{"compound": "HfScB4", "space_group": "Immm", "method": "SevenNet-0 (machine-learned potential)", "compression modulus [GPa]": 193}
{"compound": "cubic WO₃", "system": "neutral Fᵢ, 32-atom host supercell", "method": "PBEsol", "net magnetic moment of the simulation cell (spin only) [Bohr magnetons]": 1, "largest on-site spin moment [Bohr magnetons]": 0.566}
{"compound": "ordered Ga₀.₂₅Al₀.₇₅N", "space_group": "P3m1", "system": "biaxially strained by +3% in the (0001) plane", "method": "LDA", "calculated largest energy gap near the Fermi level [eV]": 2.975, "calculated highest occupied to lowest unoccupied eigenvalue gap [eV]": 2.975, "lab value": "Ga0.25Al0.75N (alloy, wurtzite, P63mc): band gap = 5.25 eV (film, 300 K, deep-UV photoluminescence)"}
{"compound": "rutile GeO2", "space_group": "P42/mnm", "system": "(100) surface, 4.5 Å film", "method": "RPBE", "electron affinity (EA) [eV]": 6.06}
{"compound": "AlVC₂", "space_group": "P3m1", "system": "(112̄0) facet, 5.1 Å thick", "method": "PBE", "electronic density of states near the Fermi level (within about 0.2 eV) [states/eV per atom]": 0.392}
{"compound": "NiIBr", "system": "sheet", "method": "LDA", "remark": "doubtful", "work function φ [eV]": 5.07}
{"compound": "In₂GaAlSb₄", "space_group": "I4̄2m", "method": "r2SCAN", "mean atomic volume [Å³ per atom]": 32.1}
{"compound": "NiB", "space_group": "Pnma", "method": "PBE", "calculated energy band gap [eV]": 0.00, "lab value": "NiB (Cmcm): band gap = 0 eV (metallic, no gap)"}
{"compound": "ordered Sn₀.₂₅Ge₀.₇₅", "space_group": "P3m1", "system": "neutral Sn_Ge (site 5 of 6), 32-atom host supercell", "method": "LDA", "remark": "doubtful", "electronic density of states near the Fermi level (within about 0.4 eV) [states/eV per atom]": 0.146}
{"compound": "Sn₄GeSeTe₄", "space_group": "R3m", "system": "(112̄0) facet, 6.6 Å thick", "method": "PBE", "electron affinity (EA) [eV]": 4.15}
{"compound": "Au3In", "space_group": "Pmmn", "system": "(100) surface, 9.4 Å film", "method": "revPBE", "remark": "doubtful: it includes the strain energy of another functional's geometry", "E_surf [J m⁻²]": 0.31}
{"compound": "VSe2", "space_group": "P-3m1", "system": "sheet, 4 layers", "method": "PBE+D3(BJ)", "remark": "not the ground state", "electronic density of states near the Fermi level (within about 0.2 eV) [states/eV per atom]": 0.683, "spin polarisation in the vicinity of the Fermi level [%]": -1.95, "largest on-site spin moment [Bohr magnetons]": 0.351}
{"compound": "rock-salt SrO", "space_group": "Fm-3m", "system": "(001) surface, 10.3 Å film", "method": "PBE+D4", "electron affinity (EA) [eV]": 0.90, "lab value": "SrO (Fm-3m): electron affinity = 1 eV"}
{"compound": "beta-Sn", "space_group": "I41/amd", "system": "(100) surface, 8.7 Å film", "method": "optB86b-vdW", "remark": "doubtful: it includes the strain energy of another functional's geometry", "E_surf [J m⁻²]": 0.63, "lab value": "Sn (I41/amd): mean surface energy = 0.685 J/m² (at the melting point)"}
{"compound": "Mo₃CrN₄", "space_group": "P6̄m2", "method": "PBE", "electronic density of states near the Fermi level (within about 0.4 eV) [states/eV per atom]": 0.548}
{"compound": "BaTaS₃", "space_group": "P6₃/mmc", "system": "(101̄0) facet, 5.9 Å thick", "method": "PBE", "remark": "doubtful", "electronic density of states near the Fermi level (within about 0.2 eV) [states/eV per atom]": 0.339}
{"compound": "cubic diamond (C)", "method": "PBE0@PBE", "calculated energy band gap [eV]": 5.92, "lab value": "band gap = 5.5 eV (diamond, bulk)"}
{"compound": "ReSTe", "space_group": "R3m", "system": "atomically thin sheet, 4L", "method": "rev-vdW-DF2", "electronic density of states near the Fermi level (within about 0.2 eV) [states/eV per atom]": 0.840}
{"compound": "InGaAlAs₃", "space_group": "Imm2", "system": "(100) facet, 4.2 Å thick", "method": "PBE", "nearest-neighbor distance averaged over all atoms [Å]": 2.468, "geometric slab thickness excluding atomic radii [Å]": 2.747, "minimum distance between any two atoms [Å]": 2.419}
{"compound": "CoFe", "space_group": "Cmmm", "system": "(010) facet, 8.1 Å thick", "method": "RPBE", "work function φ [eV]": 4.51}
{"compound": "AlPO₄", "space_group": "P2₁", "method": "MACE-MPA-0 (machine-learned potential)", "mean atomic volume [Å³ per atom]": 16.4, "lab value": "AlPO4 (P3121): volume = 12.86 Å³/atom (diffraction)"}
{"compound": "AlB2-type ScB₂", "space_group": "P6/mmm", "system": "(112̄0) facet, 6.3 Å thick", "method": "AM05", "work function φ [eV]": 3.52, "lab value": "work function = 5 eV (single crystal, (11-20) face, synchrotron X-ray photoemission)"}
{"compound": "AgCuI₂", "space_group": "P3m1", "system": "(112̄0) facet, 10.8 Å thick", "method": "PBEsol", "E_surf [J m⁻²]": 0.08}
{"compound": "In₅AlN₆", "space_group": "P3m1", "system": "neutral V_N (site 1 of 6), 36-atom host supercell", "method": "PBE", "average outward displacement of the defect's nearest neighbors [Å]": -0.069, "greatest distance moved by any host atom [Å]": 0.107}
{"compound": "ThCo₂As₂", "space_group": "P4/nmm", "system": "(100) facet, 8.3 Å thick", "method": "LDA", "remark": "doubtful: it includes the strain energy of another functional's geometry", "E_surf [J m⁻²]": 1.55}
{"compound": "Ni2Au3Al3", "space_group": "P4mm", "system": "(110) surface, 9.2 Å film", "method": "r2SCAN", "calculated energy band gap [eV]": 0.00}
{"compound": "ZrTiN2", "space_group": "P4/mmm", "method": "PBEsol", "mean atomic volume [Å³ per atom]": 10.7}
{"compound": "A-type Y2O3", "space_group": "P-3m1", "system": "(0001) surface, 17.7 Å film", "method": "HSE06@PBE", "calculated energy band gap [eV]": 5.76, "lab value": "bulk Y2O3 (Ia-3): band gap = 5.6 eV (approximate value)"}
{"compound": "BaMg₂Tl", "space_group": "Fm3̄m", "method": "PBE+D3(BJ)", "remark": "doubtful: it includes the strain energy of another functional's geometry", "E_f [eV atom⁻¹]": -0.13}
{"compound": "CdCr₂S₄", "space_group": "I4₁/amd", "system": "Ga_Cd, 1 in every 4 substituted", "method": "LAK", "remark": "doubtful: the moment doesn't fit the electron count, so bands are partly filled on this k-mesh", "net magnetic moment of the simulation cell (spin only) [Bohr magnetons]": 24.88, "largest on-site spin moment [Bohr magnetons]": 3.155}
{"compound": "Bi₂O₂ClBr", "space_group": "P2₁/m", "system": "atomically thin sheet, 2L", "method": "PBEsol+D3(BJ)", "calculated energy band gap [eV]": 2.21}
{"compound": "ordered Mg₀.₅Zn₀.₅O", "space_group": "R3̄m", "system": "(112̄0) facet, 6.1 Å thick", "method": "HSE06", "calculated smallest valence-to-conduction band gap at the same k-point [eV]": 2.511, "lab value": "Mg0.5Zn0.5O (alloy, P63mc): band gap = 4.5 eV (film)"}